First-principles data

According to DFT-PBEsol, willemite-II trisilicon tetranitride has a V/N of 9.6 A^3/atom. In experiments on Si3N4 (P63/m), the volume is 10.39 Å³/atom (200 K, diffraction).
At the PET-OMat-S (machine-learned potential) level, Ca2TiMnO6 [P4/mmm] (remark: not the ground state) shows a V/N of 11.4 A^3/atom.
At the DFT-r2SCAN level, CaO₅PbSTi₂ [Amm2, No. 38] shows a V/N of 14.8 A^3/atom.
At the DFT-r2SCAN level, T2-B₂SiTa₅ [I4/mcm, No. 140] shows a V/N of 14.0 A^3/atom.
At the DFT-PBEsol level, Hf2N [P42/mnm] shows a V/N of 15.0 A^3/atom.
According to BLYP, TiZrO4 [P-4m2] has a V/N of 11.3 A^3/atom.
According to DFT-PBE, Al₂GaInN₄ [I4̄2m, No. 121] has a V/N of 12.1 A^3/atom.
At the MACE-MPA-0 (machine-learned potential) level, Mo6Cr7 [R-3m] shows a V/N of 13.7 A^3/atom.
According to PET-OMat-S+D3(BJ) (machine-learned potential), Rb2GeSnIBr5 [Pmmm] has a V/N of 37.3 A^3/atom.
At the PET-MAD-S 1.6 (machine-learned potential) level, chalcopyrite ZnGeAs2 [I-42d] (-1.5% biaxial strain in the (110) plane) shows a V/N of 22.1 A^3/atom. When unstrained ZnGeAs2 (I-42d) is measured, the volume is 22.40 Å³/atom (diffraction).
At the DFT-r2SCAN level, MgCdS2 [P3m1] (+1% uniaxial strain along [1-100]) shows a V/N of 24.1 A^3/atom.
At the SevenNet-0 (machine-learned potential) level, AuNiCu4Ga4 [P4mm] shows a V/N of 14.1 A^3/atom.